Simulation summary

* Al4B3P3As4 (space group R3m): DFT-r2SCAN unit-cell edge length a 3.673 angstrom, unit-cell edge length c 64.63 angstrom, mass per unit volume 3.516 g/cm³, mean nearest-neighbor separation 2.195 angstrom, shortest P–neighbor distance in the first coordination shell 2.204 angstrom, maximum first-shell bond length around phosphorus 2.367 angstrom
* chalcopyrite CuGaS2 (space group I-42d): DFT-HSE06 unit-cell edge length a 5.361 angstrom, unit-cell edge length c 10.53 angstrom, mass per unit volume 4.333 g/cm³, mean nearest-neighbor separation 2.299 angstrom, shortest S–neighbor distance in the first coordination shell 2.290 angstrom, maximum first-shell bond length around sulfur 2.325 angstrom; vs experiment: a = 5.355, c = 10.485 Å, density = 4.37 g/cm³ (gallite, chalcopyrite type, from X-ray cell)
* LaCo (space group P63/mmc), -0.5% biaxial strain in the (0001) plane: DFT-PBEsol unit-cell edge length a 4.640 angstrom, unit-cell edge length c 4.581 angstrom, mass per unit volume 7.694 g/cm³, mean nearest-neighbor separation 2.602 angstrom, shortest Co–neighbor distance in the first coordination shell 2.291 angstrom, maximum first-shell bond length around cobalt 2.291 angstrom
* ZrMgLiNaSe$_4$ (space group P2/m), uniaxial strain ε = -0.5% along [100]: DFT-HSE06 unit-cell edge length a 6.679 angstrom, b-axis length 3.899 angstrom, unit-cell edge length c 7.061 angstrom, mass per unit volume 4.399 g/cm³, mean nearest-neighbor separation 2.736 angstrom, shortest Zr–neighbor distance in the first coordination shell 2.674 angstrom
* In$_2$Au$_3$Co$_3$ (space group Pm): DFT-PBEsol unit-cell edge length a 4.858 angstrom, b-axis length 4.492 angstrom, unit-cell edge length c 5.608 angstrom, mass per unit volume 13.54 g/cm³, mean nearest-neighbor separation 2.663 angstrom, β (conventional cell) 91.75 °
* Al$_3$Nb$_4$ (space group P6/mmm): DFT-PBEsol unit-cell edge length a 5.145 angstrom, unit-cell edge length c 5.018 angstrom, mass per unit volume 6.532 g/cm³, mean nearest-neighbor separation 2.613 angstrom
* γ-UNa$_2$F$_6$: DFT-PBEsol unit-cell edge length a 4.024 angstrom, b-axis length 5.536 angstrom, unit-cell edge length c 11.27 angstrom, mass per unit volume 5.264 g/cm³, mean nearest-neighbor separation 2.280 angstrom; vs experiment: density = 5.06 g/cm³ (γ, orthorhombic, X-ray diffraction)
* Cr$_3$Mo$_2$C$_2$ (space group C2/m), uniaxial strain ε = +1.2% along [100]: DFT-r2SCAN unit-cell edge length a 8.561 angstrom, b-axis length 2.855 angstrom, unit-cell edge length c 6.602 angstrom, mass per unit volume 8.422 g/cm³, mean nearest-neighbor separation 2.095 angstrom, shortest Cr–neighbor distance in the first coordination shell 2.016 angstrom
* Fe2Co3Ga (space group P-3m1): DFT-PBEsol unit-cell edge length a 3.973 angstrom, unit-cell edge length c 9.754 angstrom, mass per unit volume 8.922 g/cm³, mean nearest-neighbor separation 2.414 angstrom, shortest Co–neighbor distance in the first coordination shell 2.399 angstrom, maximum first-shell bond length around cobalt 2.810 angstrom
* AlIn (space group Pmma): DFT-PBEsol unit-cell edge length a 5.076 angstrom, b-axis length 3.129 angstrom, unit-cell edge length c 5.362 angstrom, mass per unit volume 5.528 g/cm³, mean nearest-neighbor separation 3.023 angstrom
* Te2Se (space group P63mc), -1.5% uniaxial strain along [0001]: HSE06+D3 unit-cell edge length a 4.047 angstrom, unit-cell edge length c 12.61 angstrom, mass per unit volume 6.204 g/cm³, mean nearest-neighbor separation 2.873 angstrom, shortest Se–neighbor distance in the first coordination shell 2.821 angstrom, maximum first-shell bond length around selenium 2.821 angstrom
* W2MoSe6 (space group P-6m2), at 0.5 GPa: r²SCAN+D3(BJ) unit-cell edge length a 3.294 angstrom, unit-cell edge length c 19.98 angstrom, mass per unit volume 8.291 g/cm³, mean nearest-neighbor separation 2.527 angstrom, shortest Mo–neighbor distance in the first coordination shell 2.524 angstrom, maximum first-shell bond length around molybdenum 2.524 angstrom
* BiBa$_2$Li$_2$Sb (space group Imma), under biaxial strain of -2% in the (001) plane: DFT-HSE06 unit-cell edge length a 6.910 angstrom, b-axis length 6.909 angstrom, unit-cell edge length c 15.57 angstrom, mass per unit volume 5.533 g/cm³, mean nearest-neighbor separation 3.106 angstrom, shortest Bi–neighbor distance in the first coordination shell 2.965 angstrom
* Pd$_6$FeHf (space group P4/mmm), under biaxial strain of -0.8% in the (001) plane: DFT-PBEsol unit-cell edge length a 3.865 angstrom, unit-cell edge length c 7.847 angstrom, mass per unit volume 12.37 g/cm³, mean nearest-neighbor separation 2.723 angstrom, shortest Hf–neighbor distance in the first coordination shell 2.733 angstrom, maximum first-shell bond length around hafnium 2.788 angstrom
* chalcopyrite cadmium germanium arsenide: DFT-PBEsol unit-cell edge length a 5.940 angstrom, unit-cell edge length c 11.33 angstrom, mass per unit volume 5.564 g/cm³, mean nearest-neighbor separation 2.494 angstrom, shortest As–neighbor distance in the first coordination shell 2.451 angstrom, maximum first-shell bond length around arsenic 2.620 angstrom; vs experiment: a = 5.943 Å, density = 5.6 g/cm³ (crystalline state)
* Bi2SbS4 (space group Imma), +2% uniaxial strain along [100]: DFT-r2SCAN unit-cell edge length a 8.075 angstrom, b-axis length 11.13 angstrom, unit-cell edge length c 8.285 angstrom, mass per unit volume 5.960 g/cm³, mean nearest-neighbor separation 2.803 angstrom, shortest Bi–neighbor distance in the first coordination shell 2.784 angstrom
* AlAgY (space group C2/m): DFT-PBEsol unit-cell edge length a 10.38 angstrom, b-axis length 4.505 angstrom, unit-cell edge length c 7.130 angstrom, mass per unit volume 5.922 g/cm³, mean nearest-neighbor separation 2.757 angstrom, β (conventional cell) 131.2 °
* Hg$_3$Cd$_5$Se$_6$Te$_2$ (space group R3m), uniaxial strain ε = +1.5% along [1-100]: DFT-r2SCAN unit-cell edge length a 4.470 angstrom, unit-cell edge length c 86.29 angstrom, mass per unit volume 6.388 g/cm³, mean nearest-neighbor separation 2.691 angstrom, maximum first-shell bond length around tellurium 2.840 angstrom, mean ε$_{trans}$ -0.542 %
* magnesium tantalate (space group P4$_2$/mnm), uniaxial strain ε = -3% along [110]: DFT-HSE06 unit-cell edge length a 4.648 angstrom, unit-cell edge length c 9.283 angstrom, mass per unit volume 7.987 g/cm³, mean nearest-neighbor separation 1.976 angstrom, shortest Ta–neighbor distance in the first coordination shell 1.949 angstrom, maximum first-shell bond length around tantalum 1.990 angstrom; vs experiment: unstrained MgTa2O6 (trirutile, P42/mnm): a = 4.713, c = 9.187 Å
* Ag$_{15}$P$_4$S$_{16}$Cl$_3$ (space group I-43d): DFT-HSE06 unit-cell edge length a 15.02 angstrom, mass per unit volume 4.632 g/cm³, mean nearest-neighbor separation 2.298 angstrom, shortest Cl–neighbor distance in the first coordination shell 2.647 angstrom, maximum first-shell bond length around chlorine 2.647 angstrom; vs experiment: a = 14.838 Å (diffraction)
* InSc$_3$N$_4$ (space group C2/c), under biaxial strain of -1.5% in the (001) plane: DFT-r2SCAN unit-cell edge length a 10.95 angstrom, b-axis length 6.343 angstrom, unit-cell edge length c 5.604 angstrom, mass per unit volume 5.516 g/cm³, mean nearest-neighbor separation 2.215 angstrom, shortest N–neighbor distance in the first coordination shell 2.190 angstrom
* MoZrS$_2$Te$_2$ (space group P3m1): r²SCAN+D3(BJ) unit-cell edge length a 3.542 angstrom, unit-cell edge length c 13.13 angstrom, mass per unit volume 5.898 g/cm³, mean nearest-neighbor separation 2.601 angstrom
* SnSc$_6$GeS$_4$ (space group C2/m), uniaxial strain ε = +2% along [010]: DFT-r2SCAN unit-cell edge length a 20.02 angstrom, b-axis length 3.805 angstrom, unit-cell edge length c 6.537 angstrom, mass per unit volume 4.160 g/cm³, mean nearest-neighbor separation 2.648 angstrom, shortest Ge–neighbor distance in the first coordination shell 2.715 angstrom
* Mo$_3$Ti$_5$ (space group P4/mmm), uniaxial strain ε = -0.75% along [001]: DFT-r2SCAN unit-cell edge length a 3.231 angstrom, unit-cell edge length c 12.44 angstrom, mass per unit volume 6.740 g/cm³, mean nearest-neighbor separation 2.683 angstrom, shortest Ti–neighbor distance in the first coordination shell 2.646 angstrom, maximum first-shell bond length around titanium 3.285 angstrom